Computed values

HSE03 predicts that InScYN3 (space group No. 107) (biaxially strained by -2% in the (100) plane) has a calculated band gap E_g of 1.39 eV.
DFT-PBE gives alpha-Ti (space group P63/mmc) an average volume per atom of 17.4 A^3/atom. Measurements on it find a volume of 17.64 Å³/atom (diffraction).
DFT (LDA) predicts that Co9MoTa2 (space group No. 160) (biaxially strained by +1.6% in the (0001) plane) has an average volume per atom of 11.3 A^3/atom.
DFT (r2SCAN) gives Ti8C5 (space group No. 166) (biaxially strained by +3% in the (0001) plane) an out-of-plane strain normal to (0001) of -1.531 %.
PET-OMat-S (machine-learned potential) predicts that CrSeO6 (space group Pmma) has an average volume per atom of 15.9 A^3/atom.
MACE-MPA-0 (machine-learned potential) gives AlGaCu2O4 (space group No. 164) (biaxially strained by +1% in the (0001) plane) a strain energy E_s of 1.844 meV atom⁻¹ and a mean in-plane stress σ_∥ (positive = tensile) of 2.681 GPa.
SevenNet-0 (machine-learned potential) gives Zn2SSe (space group No. 156) (biaxially strained by -1% in the (0001) plane) (remark: without LO-TO splitting) a maximum zone-center phonon frequency (no LO-TO splitting) of 264 cm-1.
GW (G0W0@PBE) gives CdI2-type hafnium disulphide (biaxially strained by -1% in the (0001) plane) a calculated lowest direct band-gap energy E_dir of 2.709 eV.
r2SCAN+rVV10 gives Ge2TeSe (space group No. 123) a ΔH_f of -0.06 eV per atom.
DFT (LDA) gives tin carbide (SnC) (space group No. 166) an average volume per atom of 16.1 A^3/atom.
MACE-MPA-0 (machine-learned potential) predicts that In5As3Sb2 (space group I-4m2) (remark: without LO-TO splitting) has a maximum zone-center phonon frequency (no LO-TO splitting) of 203 cm-1.
SevenNet-0 (machine-learned potential) gives cubic perovskite caesium cadmium bromide (space group No. 221) a bulk elastic modulus of 26 GPa.
WC predicts that Nb3Ta2As5 (space group No. 166) (remark: doubtful: it includes the strain energy of another functional's geometry) has a ΔH_f of -0.17 eV per atom.
DFT-PBEsol predicts that magnesium tin nitride (MgSnN2) (space group No. 160) (+3% equibiaxial strain in (11-20), other strain components zero) (remark: without LO-TO splitting) has a maximum zone-center phonon frequency (no LO-TO splitting) of 630 cm-1.
DFT-PBEsol predicts that Ni2PdCoFe6 (space group No. 99) (-3% strain applied along the [100] axis) has a net magnetization of 1.87 μB per atom.
DFT-PBEsol predicts that TiCrCN (space group No. 47) has a DOS within ~0.4 eV of E_F of 0.181 states/eV per atom and a maximum spin magnetic moment on a single atom of 2.524 Bohr magnetons.
rVV10 predicts that Sn2Hg6Se5Te3 (space group Pm) has a density of 8.357 g cm⁻³, a mean distance to the closest neighbouring atom of 2.909 Å, a cell length a of 8.595 Å, a cell parameter along the b axis of 4.284 Å, a unit cell dimension c of 11.97 Å and an angle between the a and c axes of the conventional cell of 90.17 degrees.
rigid-ion Morse (force field) predicts that Zn3MgO4 (space group No. 25) (at 10 GPa) has an average volume per atom of 11.1 A^3/atom.
DFT-PBE gives InSc2YN4 (space group No. 67) (remark: doubtful) a harmonic mean of the directional hole effective masses of 0.343 m₀.
DFT-PBE gives V3La2Ge4Si (space group No. 72) a maximum spin magnetic moment on a single atom of 1.060 Bohr magnetons.
DFT-PBE gives Ta2SrLi2S7 (space group No. 139) (at 2 GPa) a cell length a of 4.867 Å, a unit cell dimension c of 20.04 Å, a density of 4.813 g cm⁻³, a mean distance to the closest neighbouring atom of 2.476 Å, a shortest bond length from Sr to its first coordination sphere of 3.327 Å and a largest Sr–ligand distance in the first coordination shell of 3.441 Å.
DFT-PBEsol predicts that SnMg2S3 (space group No. 71) has an average volume per atom of 19.8 A^3/atom.
PBE+D3(BJ) predicts that t-selenium (-1% strain applied along the [0001] axis) has an electron effective mass of 0.11 m₀.
MACE-MPA-0 (machine-learned potential) gives Ge13C3 (space group Cm) a bulk elastic modulus of 89 GPa.